When an isolated sheet of CdZn₃Br₈ (on the lattice of Zn3CoBr8) is calculated with r2SCAN, the mean nearest-neighbour distance is 2.631 Å, the z_max − z_min of the atomic positions is 3.078 Å and the average nearest-neighbor distance at the 6-coordinate Cd site is 2.733 Å.
When Mo₂SSe₃ (No. 156) (+3% biaxial strain in the (0001) plane) is calculated with GFN1-xTB (tight binding) (remark: doubtful: it relaxed to a cell whose proportions differ from the given one's by over 8%), the average volume per atom is 20.6 A^3/atom.
When GeSi₃ (No. 5) (-4.5% biaxial strain in the (001) plane, other dimensions held) is calculated with PBEsol, the lowest zone-centre optic mode frequency (negative when imaginary) is 64.11 cm^-1.
When an isolated sheet of WSSe (+4% uniaxial strain along a shortest lattice vector, other dimensions held) is calculated with r2SCAN, the EA is 4.15 eV.
We ran PBEsol on Sn₃SSe₂ (No. 164) (remark: doubtful) and found that its c44 is 52.10 GPa, its Poisson's ratio (Hill) is 0.263, its longitudinal sound velocity vl (polycrystalline) is 4.123 km s⁻¹, its speed of sound (shear waves, polycrystal) is 2.338 km s⁻¹ and its Debye temperature ΘD from the average sound velocity is 263.4 K.
When Mo₂CB (No. 166) is calculated with r2SCAN, the ΔHf is -0.05 eV atom⁻¹.
When Sc2Ru3Pd3C2 (P-4m2) is calculated with revPBE, the density of states within about 0.2 eV of the Fermi energy is 0.558 states/eV per atom.
Experimentally, unstrained GeTe (Fm-3m) has a volume of 27.16 Å³/atom (diffraction). When rhombohedral GeTe (+2.25% biaxial strain in the (0001) plane) is calculated with PBE, the average volume per atom is 28.8 A^3/atom.